DFT results

- ZrAuIn in No. 216: HSE06 hybrid DFT calculated lowest direct band-gap energy E_dir 0.901 eV
- Ba₂SrRe₂O₈ in No. 166: HSE06 hybrid DFT (remark: not the ground state) magnetization M 0.3 μ_B/atom
- IrPd₅As in No. 123: r2SCAN meta-GGA density 12.17 g/cm3, average nearest-neighbor distance 2.579 Å, a-axis length 3.934 Å, c 7.045 Å, mean bond length between the Ir site and its 12 nearest neighbours 2.790 Å
- LiHfIrGe in No. 216, in the unit cell of LiHfIrSi: DFT (PBEsol) lowest q = 0 optical phonon frequency ν_opt (minus sign if imaginary) 175.7 cm-1
- Pb₂SiGe₃ in No. 8, at 4 GPa: HSE06 hybrid DFT mean atomic volume 26 Å^3/atom
- Ag₂CdSiSe₃Te in No. 8, +3% biaxial (100) strain at constant perpendicular cell length: HSE06 hybrid DFT calculated energy gap 1.1 eV
- CuPN2 in I-42d, -1.6% biaxial strain in the (110) plane: r2SCAN-L calculated lowest direct band-gap energy E_dir 2.207 eV
- In₃Al₂As₃Sb₂ in No. 160, under biaxial strain of +1.5% in the (101̄0) plane: r2SCAN meta-GGA calculated energy gap 0.0 eV
- BiTaO4 in Cmc21: vdW-DF mean atomic volume 15 Å^3/atom [experiment: BiTaO4 (Pnna): volume 13.72 Å³/atom (diffraction)]
- Cu₂AlGaTe₄ in No. 82: r2SCAN meta-GGA (remark: without LO-TO splitting) maximum zone-center phonon frequency (no LO-TO splitting) 303 cm-1
- SrAg₂Se₂ in No. 164: SevenNet-0 (machine-learned potential) bulk modulus K 46 GPa
- AgCuIn in I4mm: DFT (PBEsol) lowest q = 0 optical phonon frequency ν_opt (minus sign if imaginary) 112.8 cm-1
- BaSrBi2S5 in Cm, +1.2% shear strain between [100] and [010]: DFT (PBEsol) static dielectric constant κ 38
- Si3C2 in Cm: MEAM (force field) (remark: doubtful: it relaxed to a cell whose proportions differ from the given one's by over 8%) mean atomic volume 12 Å^3/atom
- tin selenide in No. 156, under biaxial strain of -2.4% in the (0001) plane: DFT-LDA (remark: doubtful: it relaxed to a cell whose proportions differ from the given one's by over 8%) mean atomic volume 27 Å^3/atom [experiment: unstrained SnSe (Fm-3m): volume 27.27 Å³/atom (diffraction)]
- Ta5Ni2 in I4/mmm: HSE06 hybrid DFT lowest q = 0 optical phonon frequency ν_opt (minus sign if imaginary) 58.84 cm-1